Computed values

When AlB2-type hafnium diboride is calculated with GGA-PBE, the V/N is 10 Å³/atom. As measured, it has a volume of 9.90 Å³/atom (diffraction).
When tetragonal lead aluminum telluride PbAl2Te4 (I422) is calculated with GGA-PBEsol, the V/N is 31 Å³/atom.
We ran GGA-PBEsol on L21 Co2FeSi ((001) biaxial strain, ε = -1%) and found that its V/N is 11 Å³/atom.
We ran rev-vdW-DF2 on trigonal Ge2Sc2Te5 (P-3m1) and found that its V/N is 29 Å³/atom.
We ran GGA-PBEsol on hcp Rh (P63/mmc) (at 3 GPa) and found that its V/N is 13 Å³/atom. In experiments on Rh (Fm-3m) at ambient pressure, the volume is 13.75 Å³/atom (diffraction).
When monoclinic indium aluminum oxide InAlO3 (Cc) (+3% strain applied along the [010] axis) is calculated with GGA-PBE, the V/N is 16 Å³/atom.
We ran SevenNet-0 (machine-learned potential) on monoclinic nickel tin antimonide Ni3Sn2Sb2 (Cm) ((001) biaxial strain, ε = +2%) and found that its V/N is 19 Å³/atom.
We ran GGA-PBEsol on rhombohedral lanthanum bismuth aluminum oxide LaBiAl2O6 (R32) and found that its V/N is 11 Å³/atom.
When zinc-blende ZnS (+2% strain applied along the [111] axis) is calculated with WC, the V/N is 20 Å³/atom. As measured, unstrained ZnS (F-43m) has a volume of 19.09 Å³/atom (diffraction).
When L12 Ir3Ta (Pm-3m) is calculated with MS2, the V/N is 15 Å³/atom. Measurements on it find a volume of 14.70 Å³/atom (diffraction).
When tetragonal ordered W0.5Mo0.5O3 (P4/mmm) is calculated with GGA-PBE, the V/N is 14 Å³/atom.
We ran PET-OMat-S (machine-learned potential) on orthorhombic ordered Hf0.25Ti0.75Si2 (Amm2) ((100) biaxial strain, ε = -1%) and found that its V/N is 15 Å³/atom.